GGA-PBE run on GaAlO₃ (R32), -1.2% isotropic strain within the (101̄0) plane finished: E_strained − E_unstrained = 3.639 meV/atom, average in-plane stress (σxx + σyy)/2 (tensile > 0) = -4.946 GPa
GGA-PBEsol run on ordered AlP₀.₂₅As₀.₅Sb₀.₂₅ (Pm) finished: formation energy = -0.36 eV per atom
GGA-PBEsol run on ilmenite-type MnGeO3 (R-3), -2.4% uniaxial strain along [0001] finished: average volume per atom = 10.3 A^3/atom [experiment: unstrained MnGeO3 (Pbca): volume = 12.07 Å³/atom (diffraction)]
HSEsol run on ordered Hf₀.₅Zr₀.₅SeTe, sheet (remark: doubtful: the step to a band edge, which was taken from another method's bands, may not hold here) finished: ionization energy = 5.05 eV
GGA-PBE run on SrFeCO₂ (P4/mmm) finished: average volume per atom = 12.0 A^3/atom
LDA run on MoSTe (P3m1) finished: electronic DOS in a window of about ±0.4 eV centered on the Fermi energy = 0.121 states/eV per atom
LDA run on ZnMnSeTe (R3̄m), ferromagnetic (0001) planes stacked antiferromagnetically finished: magnetic moment per atom = 0.21 Bohr magnetons per atom
TPSS run on KCuTiN₂ (P4̄m2) (remark: doubtful) finished: CBM effective mass = 0.89 m0
PET-MAD-S 1.6+D3(BJ) (machine-learned potential) run on ordered Cd₀.₅Zn₀.₅HF (Cmmm) finished: lowest q = 0 optical phonon frequency ν_opt (minus sign if imaginary) = -84.72 cm-1
PBE+rVV10L run on Mn (Fm3̄m) (remark: doubtful) finished: bulk modulus K = 291 GPa [experiment: Mn (I-43m): bulk modulus = 119 GPa (298 K)]
HSE06@PBE run on cubic HfO2 (Fm-3m) finished: calculated bandgap energy = 5.54 eV [experiment: HfO2 (monoclinic, P21/c): band gap = 5.7 eV]
PBEsol+D3 run on MgBe₂As₂ (P3̄m1), constrained to the MgBe₂P₂ lattice (remark: doubtful) finished: bulk modulus K = 129 GPa